Calculated properties

Task: estimate the HSE06@PBE result for the wurtzite InP (101̄0) surface (7.3 Å film).
Answer: ionization energy 5.61 eV
Measurements on InP (F-43m) find an ionisation energy of 5.85 eV.

Q: What does DFT-PBE give for the L12 Fe₃Pd (111) surface (8.6 Å film)?
A: The electron work function is 4.70 eV.

Q: What does PET-OMat-S (machine-learned potential) give for a neutral N vacancy (next to 3 Al and 3 Sc) in Sc2InAl2N5 (R-3m) (40-atom cell, from the pure elements)?
A: The defect formation energy is 3.57 eV.

Q: What does PBEsol+D3 give for the neutral point defect v_O (next to 4 Al) in Al₄O₈Si (No. 12) (26-atom cell, from the pure elements)?
A: The defect formation energy is 7.10 eV.

Q: What does DFT-PBE give for the (100) surface of Pb7S6Se (C2/m) (8.6 Å film)?
A: The conduction band minimum below the vacuum level is 3.93 eV.

Q: What does WC give for a sheet of AlBN₂?
A: The ionization energy is 5.32 eV.

Q: What does DFT-PBEsol give for the AlCu₂GaO₄ (112̄0) surface (No. 164) (4.4 Å film)?
A: The conduction band minimum below the vacuum level is 3.90 eV.

Q: What does SCAN give for Au₂In₂SbSn (No. 38)?
A: The density of electronic states g(E) within roughly 0.4 eV on either side of the Fermi level is 0.370 states/eV per atom.

Task: estimate the LDA (VWN) result for δ′-LiAl3 (Pm-3m).
Answer: density of electronic states g(E) within roughly 0.2 eV on either side of the Fermi level 0.314 states/eV per atom and mean Fermi speed 11.98 10⁵ m/s

Q: What does DFT-PBE give for Sc2InGaAl4O12 (P1)?
A: The average electron effective mass is 0.39 m_e.

Q: What does DFT-PBE give for the ordered Mg₀.₅Zn₀.₅O (112̄0) surface (No. 160) (9.8 Å film)?
A: The conduction band minimum below the vacuum level is 3.71 eV.

Task: estimate the PBE+D4 result for a sheet of BP.
Answer: conduction band minimum below the vacuum level 4.42 eV

Task: estimate the HSE06@PBE result for the neutral point defect Hfᵢ in HfMgO₈Ta₂ (No. 5) (24-atom cell).
Answer: calculated largest Eg near the Fermi energy 2.946 eV and calculated energy of the lowest unoccupied state relative to the highest occupied state 0.091 eV

Q: What does revPBE give for the (101) surface of phi-AgIn2 (I4/mcm) (6.5 Å film) (remark: doubtful: it includes the strain energy of another functional's geometry)?
A: The surface energy γ is 0.34 J/m^2.

Task: estimate the PET-OMAD-S (machine-learned potential) result for a neutral Sr vacancy in SrCuP (P63/mmc) (24-atom cell, from the pure elements).
Answer: defect formation energy 3.68 eV

Task: estimate the r2SCAN+D3(BJ) result for CaH₈Mg₃ (No. 71).
Answer: calculated largest Eg near the Fermi energy 3.294 eV and calculated energy of the lowest unoccupied state relative to the highest occupied state 3.294 eV

Task: estimate the DFT-PBEsol result for the point defect Sb_Si in ordered TiSi₀.₅Ge₀.₅ (No. 12) (1 in 7).
Answer: density of electronic states g(E) within roughly 0.4 eV on either side of the Fermi level 0.658 states/eV per atom

Task: estimate the MACE-MPA-0+D3(BJ) (machine-learned potential) result for AgNaO₄Sc₂ (No. 12).
Answer: isotropic shear modulus μ (Hill approximation) 44.51 GPa and Young's modulus (Voigt–Reuss–Hill average) 118.1 GPa

Q: What does rev-vdW-DF2 give for a sheet of PbBrI (P3m1) (4 layers)?
A: The calculated band-gap energy is 1.99 eV.

Task: estimate the PBE+D3(BJ) result for the point defect Mg_Cu in cuprite (Cu₂O) (6.25% Mg).
Answer: calculated largest Eg near the Fermi energy 0.390 eV and calculated energy of the lowest unoccupied state relative to the highest occupied state 0.000 eV
Experimentally, undoped Cu2O (Pn-3m) has a band gap of 2.0 eV (0 K).

Q: What does DFT-PBEsol give for GaAl2As3 (Imm2)?
A: The calculated band-gap energy is 1.35 eV.

Task: estimate the DFT-PBEsol result for the (10-10) surface of MoAl5 (P6322) (8.5 Å film).
Answer: density of electronic states g(E) within roughly 0.2 eV on either side of the Fermi level 0.512 states/eV per atom

Task: estimate the DFT-PBE result for the monoclinic CuF₂ (010) surface (9.3 Å film) (remark: doubtful).
Answer: electron work function 7.36 eV

Q: What does PET-OMAD-S+D3(BJ) (machine-learned potential) give for β-ClNZr?
A: The atomic volume is 16.3 Å^3/atom.
Experimentally, it has a volume of 17.29 Å³/atom (diffraction).

Q: What does DFT-PBEsol give for a (10-10) film of CaMg₂ (about 11 Å thick)?
A: The electron work function is 3.15 eV.

Q: What does DFT (LDA) give for the Al₂O₃ (112̄0) surface (No. 148) (4.8 Å film)?
A: The ionization energy is 7.29 eV.

Task: estimate the DFT (LDA) result for the AlGaInPSb₂ (110) surface (No. 20) (11.5 Å film).
Answer: ionization energy 4.58 eV

Task: estimate the HSE06@PBE result for the GeN₂OSi (010) surface (No. 9) (8.5 Å film).
Answer: calculated band-gap energy 3.62 eV

Task: estimate the MACE-MPA-0 (machine-learned potential) result for Sc2InAl3N6 (P3m1).
Answer: ΔEf -1.20 eV atom⁻¹

Task: estimate the DFT (r2SCAN) result for CN₂Ti₃ (No. 164).
Answer: lattice parameter a 3.016 Å and c-axis lattice parameter 7.385 Å

Q: What does PBE+D3(BJ) give for the neutral point defect v_Se in Ga₃InS₃Se (No. 156) (32-atom cell, from the pure elements)?
A: The defect formation energy is 2.64 eV.

Q: What does DFT-PBE give for a (11-20) film of CSi₅ (about 7 Å thick ({110} on the underlying cubic axes), with Ge for the outermost Si)?
A: The electron work function is 4.65 eV.